magnesium silicon nitride in P3m1
functional: PBEsol
lattice constant a: 3.084 Å
lattice constant c: 5.272 Å
density: 3.075 g/cm³
mean distance to the nearest neighbour: 1.783 Å
shortest distance between two atoms: 1.640 Å
experiment: MgSiN2 (Pna21): density 3140 kg/m³ (ceramic, 300 K)

CSeY$_2$ in R$\bar{3}$m
functional: PBEsol
lattice constant a: 3.719 Å
lattice constant c: 19.46 Å
density: 5.747 g/cm³
mean distance to the nearest neighbour: 2.611 Å
shortest distance between two atoms: 2.522 Å

CaN2 in I4/mmm, B substituting for N, 1 in 16
functional: r2SCAN
lattice constant a: 3.607 Å
lattice constant c: 6.019 Å
mean distance from the doped site to its nearest neighbour: 1.293 Å
change in volume per atom: 2.529 %

chromium(III) fluoride in R$\bar{3}$c, titanium at the chromium position, site fraction 1/8
functional: r2SCAN
lattice constant a: 4.934 Å
lattice constant c: 13.38 Å
mean distance from the doped site to its 6 nearest neighbours: 1.921 Å
change in volume per atom: 2.200 %

CdZnV2O7 in C2
functional: PBE
lattice constant a: 7.030 Å
lattice constant b: 8.785 Å
lattice constant c: 4.988 Å
density: 4.364 g/cm³
mean distance to the nearest neighbour: 1.793 Å
β of the conventional cell: 104.6 °

ordered Hf$_{0.25}$Zr$_{0.25}$Ti$_{0.5}$N in R$\bar{3}$m
functional: PBE
lattice constant a: 3.134 Å
lattice constant c: 30.46 Å

ordered Al$_{0.5}$InGa$_{0.5}$O$_3$ in P$\bar{6}$m2
functional: PBE
lattice constant a: 3.327 Å
lattice constant c: 12.11 Å

HfNZr in Pmn2$_1$, oxygen at the nitrogen position, site fraction 1/8
functional: r2SCAN
lattice constant a: 3.257 Å
lattice constant b: 5.521 Å
lattice constant c: 5.237 Å
mean distance from the doped site to its 6 nearest neighbours: 2.277 Å
change in volume per atom: -0.242 %

Co$_2$Ru in C2/m
functional: PBEsol
lattice constant a: 9.277 Å
lattice constant b: 2.581 Å
lattice constant c: 5.914 Å
density: 10.61 g/cm³
mean distance to the nearest neighbour: 2.452 Å
β of the conventional cell: 104.6 °

ordered Si$_{0.5}$Ge$_{0.5}$ in P6$_3$mc, antimony at the silicon position (site 2 of 2), site fraction 1/16
functional: r2SCAN
lattice constant a: 3.951 Å
lattice constant c: 12.88 Å
mean distance from the doped site to its 4 nearest neighbours: 2.601 Å
change in volume per atom: 2.028 %

GaInO$_3$ in R$\bar{3}$
functional: PBEsol
lattice constant a: 5.236 Å
lattice constant c: 14.11 Å
density: 6.917 g/cm³
mean distance to the nearest neighbour: 1.987 Å
mean distance from In to its 6 nearest neighbours: 2.192 Å

ordered In$_{0.4}$Al$_{0.6}$As in Imm2
functional: PBEsol
lattice constant a: 4.129 Å
lattice constant b: 20.63 Å
lattice constant c: 5.833 Å
density: 4.579 g/cm³
mean distance to the nearest neighbour: 2.491 Å
shortest distance between two atoms: 2.457 Å

AgAs$_4$Co in R$\bar{3}$m
functional: PBE
lattice constant a: 4.215 Å
lattice constant c: 21.78 Å

C$_4$NbTi$_3$ in Pmmm
functional: PBEsol
lattice constant a: 3.071 Å
lattice constant b: 4.335 Å
lattice constant c: 6.130 Å

NTiZr in Cmmm
functional: PBE
lattice constant a: 7.033 Å
lattice constant b: 7.676 Å
lattice constant c: 3.176 Å
density: 5.931 g/cm³
mean distance to the nearest neighbour: 2.159 Å
shortest distance between two atoms: 2.114 Å

MgO$_6$Zn$_5$ in P$\bar{3}$m1, aluminum at the zinc position (site 3 of 3), doped with 6.67% aluminum
functional: PBE
lattice constant a: 3.063 Å
lattice constant c: 14.97 Å
mean distance from the doped site to its 6 nearest neighbours: 1.972 Å
change in volume per atom: 0.733 %

Cd$_2$HgS$_3$ in Imm2, aluminum at the cadmium position, 1-in-10 doping, with -0.75% equibiaxial strain parallel to (001)
functional: PBEsol
lattice constant a: 4.104 Å
lattice constant b: 12.30 Å
lattice constant c: 5.870 Å
mean distance from the doped site to its 4 nearest neighbours: 2.290 Å
change in volume per atom: -0.516 %

ordered In$_{0.5}$Ga$_{0.5}$S$_{0.5}$Se$_{0.5}$ in P$\bar{6}$m2, magnesium at the indium position, site fraction 1/8
functional: PBE+D3(BJ)
lattice constant a: 3.813 Å
lattice constant c: 15.88 Å
mean distance from the doped site to its 4 nearest neighbours: 2.585 Å
change in volume per atom: -1.320 %

GeO2 in I41/amd
functional: PBE
lattice constant a: 3.768 Å
lattice constant c: 9.199 Å

spinel MnO$_4$Rh$_2$
functional: r2SCAN
lattice constant a: 8.617 Å
experiment: a = 8.613 Å (powder, diffraction)

AgAlSc$_2$ in Fm$\bar{3}$m
functional: LDA
lattice constant a: 6.704 Å
density: 4.955 g/cm³
mean distance to the nearest neighbour: 2.903 Å
mean distance from Ag to its 8 nearest neighbours: 2.903 Å

2H-tungsten disulfide in P6$_3$/mmc, ε$_{biaxial}$ = +2%, strain plane (0001)
functional: PBE+D3(BJ)
lattice constant a: 3.217 Å
lattice constant c: 12.05 Å
experiment: unstrained WS2 (C7, P63/mmc): a = 3.16, c = 12.3 Å

CGe$_2$Si$_5$ in R3m
functional: PBE
lattice constant a: 3.746 Å
lattice constant c: 37.00 Å

ordered PtS$_{0.5}$Se$_{1.5}$ in P3m1, chlorine at the selenium position (site 1 of 6), site fraction 1/18
functional: PBE+D3(BJ)
lattice constant a: 3.720 Å
lattice constant c: 19.25 Å
mean distance from the doped site to its 3 nearest neighbours: 2.577 Å
change in volume per atom: 0.691 %